KBe₂P₃O₁₀ [C2/c] | r2SCAN | distance to the next valence band: 0.00 eV
TaWB₂ [Pmc2₁] | r2SCAN | bulk modulus: 329 GPa; vs experiment: Ta0.5W0.5B (alloy, Cmcm): bulk modulus = 337 GPa (radial X-ray diffraction in a diamond-anvil cell)
Au₂CuAl [P4/mmm] | r2SCAN | colour CIELAB (L*): 80 | colour CIELAB (a*): 4 | colour CIELAB (b*): 1 | colour CIELAB (C*): 4
Ni₆SnAs [P4/mmm] | r2SCAN | states at the Fermi level: 0.50 per eV per atom
ErYO₂Br₂ [P4mm] | HSE06 (remark: 4f levels left out) | theoretical band gap: 5.6 eV
Na₂PaUO₆ [P2₁/c] | r2SCAN | distance to the next valence band of its spin: 0.00 eV | distance to the valence top of the other spin: 1.76 eV
CaMg₂(SO₄)₃ [P6₃/m] | HSE06 | theoretical least direct gap: 7.94 eV | theoretical band gap with spin-orbit coupling: 7.84 eV
BaMn₂FeH₈ [P3̄] | r2SCAN | field gradient Vzz (Ba): -7.69 ×10²¹ V/m² | field gradient's asymmetry (Ba): 0.00 | quadrupole coupling size (Ba): 43.9 MHz | highest NQR line (Ba): 21.9 MHz | field gradient Vzz (Mn): 0.076 ×10²¹ V/m² | field gradient's asymmetry (Mn): 0.00
C₁₃H₁₅NO₃ [Cc] | r2SCAN+rVV10 | mean Bader charge (C): 0.31 e | mean Bader charge (H): 0.06 e | mean Bader charge (O): -1.21 e | mean Bader charge (N): -1.32 e
HfRhCuIn [F-43m] | r2SCAN | colour CIELAB (L*): 67 | colour CIELAB (a*): 5 | colour CIELAB (b*): -13 | colour CIELAB (C*): 14
Ca₃InAs₂N [Immm] | r2SCAN | interband ε2 (0.5 eV): 4.0 | interband ε2 (0.75 eV): 3.6 | interband ε2 (1 eV): 3.2 | interband ε2 (1.25 eV): 3.4 | interband ε2 (1.5 eV): 4.0 | interband ε2 (2 eV): 3.5
Pd₅Pt₆Al [Cmmm] | r2SCAN | plasma frequency: 5.19 eV | rms Fermi velocity: 3.47 ×10⁵ m/s | resistivity times mean free path: 7.58 ×10⁻¹⁶ Ω m² | lowest plasma frequency: 4.51 eV | highest plasma frequency: 5.77 eV | resistivity times mean free path along best axis: 6.31 ×10⁻¹⁶ Ω m²
In₃Bi [P4/mmm] | r2SCAN+rVV10 | states at the Fermi level per eV per atom of its element (In 5s): 0.19 | states at the Fermi level per eV per atom of its element (In 5p): 0.21 | states at the Fermi level per eV per atom of its element (Bi 6s): 0.031 | states at the Fermi level per eV per atom of its element (Bi 6p): 0.75
K₂GeTeS₂ [C2/m] | r2SCAN+rVV10 | distance to the next valence band: 0.42 eV
Nb₃V₈W [P3m1] | r2SCAN | absorption of a small sphere in water (400 to 700 nm): 9.4 μm²/μm³ | absorption of a small sphere in water (700 to 1350 nm): 2.8 μm²/μm³
C₅H₅BrCuIN₂ [P2₁/c] | r2SCAN+rVV10 shifted to the HSE06 gap | onset of direct absorption at 1 per μm: 3.27 eV | theoretical onset above band gap: 0.40 eV | onset of direct absorption at 10 per μm: 4.08 eV | direct absorption at 589 nm: 0.00 per μm | efficiency of an ideal solar cell 0.5 μm thick by direct absorption: 3.5 %